Computed values

| Formula | Symmetry | System | Functional | Remark | Result | lab value |
|---|---|---|---|---|---|---|
| OZn | - | sheet, in-plane εxx = εyy = +1.5% | GGA-PBEsol | - | E_strained − E_unstrained 8.532 meV per atom; mean normal membrane stress (tension positive) 2.669 N/m | - |
| BSc3Sn | Pm-3m | - | GGA-PBEsol | without LO-TO splitting | top zone-centre optical mode 488 cm^-1 | - |
| orthorhombic BaO3Ti | - | - | GGA-PBE | - | mean atomic volume 13.5 Å^3/atom | volume 12.85 Å³/atom (diffraction) |
| Se2Zr | - | sheet | GGA-PBEsol | - | VBM depth below vacuum 5.52 eV | - |
| ordered Sn0.2Ge0.4Si0.4 | R3m | - | GGA-PBE | - | wavenumber of the lowest-lying optical phonon at the Brillouin zone centre (negative if imaginary) 43.08 cm^-1 | - |
| WMo3S8 | Pmm2 | +1% biaxial strain in the (010) plane | PBE+D3(BJ) | - | calculated band gap 0.75 eV | - |
| ScGeSe2I | I-4m2 | - | DFT-LDA | - | mean atomic volume 29.0 Å^3/atom | - |
| AlGaO3 | R3 | - | GGA-PBE | - | heat of formation -2.41 eV/atom | - |